DFT results

- Li2TaNbO6 [C2], +1.5% (001) biaxial strain: DFT-PBE unit cell dimension a 5.175 Å, b-axis lattice constant 9.869 Å, c 5.168 Å, ρ 4.887 g cm⁻³, mean nearest-neighbour (NN) spacing 1.980 Å, minimum first-shell distance around Ta 1.967 Å
- Cu2SeTe [P-6m2], under uniaxial strain of +1.6% in the [0001] direction, other dimensions fixed: DFT-PBE density of states N(E) averaged over approximately EF ± 0.2 eV 0.601 states/eV per atom, average Fermi velocity 6.208 10⁵ m/s
- La3YSc4O12 [Im-3m]: SCAN average electron effective mass 0.63 m₀
- strontium titanate (SrTiO3) [R3m]: GW (G0W0@PBE) calculated energy gap 3.45 eV; vs experiment: SrTiO3 (cubic perovskite, Pm-3m): band gap 3.2 eV
- Mg3Zn2O5 [R-3m], [0001] axis strained uniaxially by +3%: rigid-ion Morse (force field) strain-induced change in total energy 7.293 meV/atom, applied uniaxial stress (σ > 0 for tension) 8.457 GPa
- SnCdS2 [Cm]: r²SCAN+rVV10 calculated energy gap 0.49 eV
- Cs2AgAsBr6 [P4/mmm]: DFT-PBEsol E_form -1.13 eV/atom
- In2GaAlSb4 [Pmm2]: PET-MAD-S 1.6+D3(BJ) (machine-learned potential) E_form -0.20 eV/atom
- bismuth vanadate (BiVO4) [Cmmm]: DFT-r2SCAN volume 12.8 Å3/atom; vs experiment: BiVO4 (Pbcn): volume 13.51 Å³/atom (diffraction)
- pyrophanite (MnTiO3) [R-3], -1% uniaxial strain along [0001]: DFT-PBEsol unit cell dimension a 5.102 Å, c 14.00 Å, ρ 4.762 g cm⁻³, mean nearest-neighbour (NN) spacing 1.925 Å, minimum first-shell distance around Mn 2.061 Å, longest Mn–X distance (X = first-shell neighbor) 2.208 Å; vs experiment: unstrained MnTiO3 (R-3): density 4.55 g/cm³; unstrained MnTiO3 (pyrophanite, ilmenite type, R-3): a = 5.155, c = 14.18 Å (298 K, X-ray diffraction)
- Mg2ZrSiO6 [R3]: PBE+U average electron effective mass 0.96 m₀
- ZnO [F-43m], -2% biaxial strain in the (111) plane: DFT-PBE (remark: without LO-TO splitting) ω_max(Γ) 383 1/cm; vs experiment: ZnO (P63mc): highest zone-centre phonon 552 cm⁻¹ (the silent B1 mode, at 10 K, by inelastic neutron scattering, on a single crystal)
- ZrTa8AlC6 [P-6m2]: SevenNet-l3i5 (machine-learned potential) volume 13.4 Å3/atom
- LiPtIn2 [Fm-3m]: PET-MAD-S 1.6 (machine-learned potential) volume 17.5 Å3/atom
- YSc2AlN4 [I4/mmm]: PET-MAD-S 1.6 (machine-learned potential) (remark: without LO-TO splitting) ω_max(Γ) 549 1/cm
- Ga2BC2 [I4/mmm]: MACE-MPA-0 (machine-learned potential) volume 11.2 Å3/atom